Calculated properties

At the DFT-PBEsol level, tetragonal InHCl (space group I4/mmm, tetragonal) (at a pressure of 2 GPa) shows a calculated band gap of 2.32 eV.

According to DFT-r2SCAN, tetragonal RhCu2Mg3 (space group P4/mmm, tetragonal) has a calculated band gap of 0.00 eV.

According to DFT-HSE06, monoclinic Mg3Zr2TiN6 (space group C2/m, monoclinic) has a calculated band gap of 1.78 eV.

According to DFT-HSE06, AgMn2GaSe4 (space group I-42m) (on the lattice of AgCd2GaSe4) has a calculated band gap of 1.45 eV.

According to DFT-HSE06, monoclinic InGaAlVAs4 (space group Pm, monoclinic) (uniaxial strain ∥ [100]: +2.4%, transverse dimensions constant) has a calculated band gap of 1.13 eV.

At the DFT-PBEsol level, orthorhombic TiSi3C4 (space group Amm2, orthorhombic) (under biaxial strain of +2% in the (001) plane) shows a calculated band gap of 1.30 eV.

According to DFT (LDA), monoclinic ordered In0.5Al0.5GaS3 (space group Cm, monoclinic) has a calculated band gap of 0.94 eV.

At the DFT (LDA) level, rhombohedral HgIn4Sb4S (space group R3m, rhombohedral) (uniaxial strain ∥ [1-100]: +1%) shows a calculated band gap of 0.00 eV.

Experiment gives In0.5Al0.5P (zincblende random alloy, F-43m) a smallest direct gap of 2.6 eV (film, low-temperature optical absorption). At the MS0 level, tetragonal ordered In0.5Al0.5P (space group P-4m2, tetragonal) (at a pressure of 1.5 GPa) shows a calculated band gap of 1.95 eV.

At the WC level, hexagonal ordered Zr0.5Ti0.5 (space group P-6m2, hexagonal) (superlattice with a 3 + 3 repeat) shows a calculated band gap of 0.00 eV.

According to r2SCAN0, Si4C3Ge (space group I-42m) (at 7.5 GPa) has a calculated band gap of 1.53 eV.

At the HSE06+D3 level, monoclinic HfSe2I2 (space group C2/m, monoclinic) shows a calculated band gap of 2.15 eV.

According to r2SCAN+SOC, cubic V2MnFe (space group Fm-3m, cubic) (remark: doubtful) has a calculated band gap of 0.00 eV.

Measurements on unstrained MgSe (zinc blende, F-43m) find a band gap of 4.05 eV (300 K). According to DD-r2SCANH, zinc-blende MgSe (space group F-43m) (+1.5% biaxial strain in the (111) plane) has a calculated band gap of 4.27 eV.

At the DFT-HSE06 level, LaSnC (space group P4/nmm) shows a calculated band gap of 0.00 eV.

According to DFT-PBEsol, trigonal ordered Ge0.75Si0.25 (space group P3m1, trigonal) (under biaxial strain of +1% in the (0001) plane) has a calculated band gap of 0.00 eV.